First-principles data

With r²SCAN+rVV10 with HSE06 band edges, we obtain for orthorhombic LaInO₃(001) covered by orthorhombic BiInO₃(010) a valence band offset ΔE_v (positive if lower in the substrate) of 0.565 eV and a conduction band offset ΔE_c (positive if lower in the substrate) of 0.0538 eV. Calculations on AlSi/Al₂O₃ with r²SCAN with HSE06 band edges (remark: a learned potential made the glass; doubtful) yield a hole barrier height of 4.52 eV. With HSE06 with spin–orbit coupling, we obtain for AlSb/InSb, (001) orientation, at the in-plane lattice constant of In₀.₅Al₀.₅Sb a conduction band offset ΔE_c (positive if lower in the first layer) of -0.616 eV, a valence band offset ΔE_v (positive if lower in the second layer) of -0.452 eV, a calculated band gap E_g of the first layer of 1.18 eV and a calculated band gap E_g of the second layer of 0.115 eV. With r²SCAN+rVV10, we obtain for the skutterudite IrAs₃(100)/cubic TiPtSn(100) interface, coincidence cell 2 an interface separation energy of 2.14 J/m², a shortest nearest-neighbor distance across the interface of 2.50 Å and an interface dipole Δ of 0.995 eV. With r²SCAN+rVV10 with HSE06 band edges, we obtain for Fm-3m TiN(100) on Pnma SrGd2O4(100) (remark: this method failed a lab check: a barrier's change between two metals on one substrate; 4f levels left out) an electron barrier height of 1.55 eV and a hole barrier height of 3.54 eV. Calculations on tetragonal TaO₂(100)/stannite Cu₂CdSnTe₄(101) with r²SCAN+rVV10 with HSE06 band edges (remark: this method failed a lab check: a barrier's change between two metals on one substrate) yield an electron barrier height of 0.0437 eV and a hole barrier height of 0.469 eV. With r²SCAN+rVV10 with HSE06 band edges, we obtain for monoclinic Ga₄GeO₈(001) covered by chalcopyrite ZnSnSb₂(110) a valence band offset ΔE_v (positive if lower in the substrate) of 3.30 eV and a conduction band offset ΔE_c (positive if lower in the substrate) of -0.589 eV. Calculations on the hexagonal ScB₂(10-11)/fcc Cu(111) interface, coincidence cell 4 with r²SCAN+rVV10 yield an interface separation energy of 3.08 J/m², a shortest nearest-neighbor distance across the interface of 2.17 Å and a contact potential difference (CPD) of -1.14 eV. Calculations on GaN/Al₀.₂₅Ga₀.₇₅N, (10−10) orientation, at the in-plane lattice constant of GaN with HSE06 with spin–orbit coupling yield a conduction band offset ΔE_c (positive if lower in the first layer) of 0.243 eV, a calculated band gap E_g of the first layer of 3.22 eV and a calculated band gap E_g of the second layer of 3.62 eV. Experimentally, the interface of GaN with Al0.25Ga0.75N has a conduction band offset of 0.36 eV (in size). Calculations on Pnma YF3(101) on R-3m BaTiF6(10-10) with r²SCAN+rVV10 with HSE06 band edges yield a valence band offset ΔE_v (positive if lower in the substrate) of 0.119 eV and a conduction band offset ΔE_c (positive if lower in the substrate) of 3.80 eV. Calculations on I4/mmm Sr4P2O(001) on Ia-3 Lu2O3(100) with r²SCAN+rVV10 yield an interface separation energy of 1.72 J/m², a shortest nearest-neighbor distance across the interface of 2.36 Å and an interface dipole Δ of 1.34 eV. Calculations on a (170)-oriented surface of LaMnSi₂ (space group Cmcm, #63) with r²SCAN yield a surface energy per unit area of 1.19 J/m². With r²SCAN+rVV10, we obtain for the Re(0001)/C-terminated ζ-Fe2N-structured W₂C(110) interface a work of interfacial separation per unit area of 4.24 J/m², a W_adh (upper limit 2 × metal surface energy) of 4.24 J/m², a Young contact angle θ_Y of 71.1 degrees and an interface distance d_int of 1.60 Å. With r²SCAN+rVV10, we obtain for the cubic CsCl(100)/tetragonal CuInS₂(110) interface an interface separation energy of 0.548 J/m², a shortest nearest-neighbor distance across the interface of 2.44 Å and an interface dipole Δ of 0.0596 eV. Calculations on In0.9375Al0.0625Sb/InSb on InSb(001) with HSE06 with spin–orbit coupling yield a conduction band offset ΔE_c (positive if lower in the first layer) of -0.0664 eV, a valence band offset ΔE_v (positive if lower in the second layer) of -0.0163 eV, a calculated band gap E_g of the first layer of 0.160 eV and a calculated band gap E_g of the second layer of 0.0771 eV. With r²SCAN+rVV10, we obtain for the monoclinic Ni₃Sn₄(100)/tetragonal SrWO₄(001) interface a shortest nearest-neighbor distance across the interface of 1.90 Å and an interface dipole Δ of 0.548 eV. With GGA-PBEsol, we obtain for Sc₄PdPt₂ (space group I4/mmm, #139) a density of 8.78 g cm⁻³, an energy above the convex hull of competing phases of 88 meV atom⁻¹ and an electronic DOS g(E_F) of 0.67 per eV per atom. Calculations on the trigonal SrMg₂Bi₂(10-11)/tetragonal Zr₃GeO₈(101) interface, coincidence cell 2 with r²SCAN+rVV10 yield an interface separation energy of 1.34 J/m², a shortest nearest-neighbor distance across the interface of 1.95 Å and an interface dipole Δ of 0.859 eV. Calculations on ZrSeS/MoSi₂N₄ bilayer with r²SCAN+rVV10 yield an interlayer binding energy per unit area of 16.6 meV/Å², a vertical distance between the layers of 3.31 Å and an interface dipole Δ of 0.103 eV. With r²SCAN+rVV10 with HSE06 band edges, we obtain for hexagonal WC(10-10)/cubic GaN(100) (remark: this method failed a lab check: a barrier's change between two metals on one substrate) an electron barrier height of 0.819 eV and a hole barrier height of 2.19 eV. Calculations on a bilayer of NaI(H₂O)₂ with r²SCAN+rVV10 yield a separation work of 0.349 J/m², a k_s of 16.9 GPa/nm and an interlayer gap measured between outermost atom centers of 2.01 Å. With r²SCAN+rVV10, we obtain for Pm-3m NiAl(110) on Pnma MoO3(100) a shortest nearest-neighbor distance across the interface of 1.83 Å and an interface dipole Δ of -1.71 eV. With r²SCAN+rVV10, we obtain for the monoclinic HfSe₃(001)/orthorhombic Ta₃N₅(001) interface an interface separation energy of 0.510 J/m², a shortest nearest-neighbor distance across the interface of 2.94 Å and an interface dipole Δ of -0.487 eV. Calculations on the fcc Au(100)/tetragonal BAsO₄(100) interface with r²SCAN+rVV10 yield a shortest nearest-neighbor distance across the interface of 2.50 Å and an interface dipole Δ of 0.118 eV. Calculations on SrZrO₃/Sr₀.₅Ca₀.₅ZrO₃, (001) orientation, at the in-plane lattice constant of NdScO₃ with a dielectric-dependent hybrid with spin–orbit coupling yield a valence band offset ΔE_v (positive if lower in the second layer) of -0.00321 eV, a calculated band gap E_g of the first layer of 5.88 eV and a calculated band gap E_g of the second layer of 6.00 eV. With r²SCAN+rVV10, we obtain for bilayer Co2SbTe2 (remark: this method failed a lab check: work of separation) a separation work of 0.574 J/m². With r²SCAN+rVV10 with HSE06 band edges, we obtain for Fm-3m LaH2(111) on Fm-3m PbTe(111) (remark: this method failed a lab check: a barrier's change between two metals on one substrate) a hole barrier height of 1.04 eV. With r²SCAN+rVV10, we obtain for the cubic ScPtSb(110)/cubic InSb(110) interface an interface separation energy of 1.66 J/m², a shortest nearest-neighbor distance across the interface of 2.74 Å and an interface dipole Δ of 0.0921 eV. Calculations on BaTe2O6 (space group Cmcm) with r²SCAN yield a bulk elastic modulus of 87 GPa. In the lab, it shows a bulk modulus of 88 GPa (synchrotron X-ray diffraction in a diamond-anvil cell). With r²SCAN+rVV10, we obtain for the orthorhombic CrB(111)/hexagonal TlInS₂(0001) interface (remark: this method failed a lab check: work of separation) an interface separation energy of 0.630 J/m². With r²SCAN+rVV10 with HSE06 band edges, we obtain for orthorhombic LaOS(201) covered by cubic Si(110) a valence band offset ΔE_v (positive if lower in the substrate) of 0.178 eV and a conduction band offset ΔE_c (positive if lower in the substrate) of -1.22 eV. Calculations on the hexagonal Ti₃Se₄(10-10)/monoclinic ScAl₃N₄(010) [wurtzite (11-20)] interface with r²SCAN+rVV10 yield a shortest nearest-neighbor distance across the interface of 1.91 Å and an interface dipole Δ of 0.952 eV.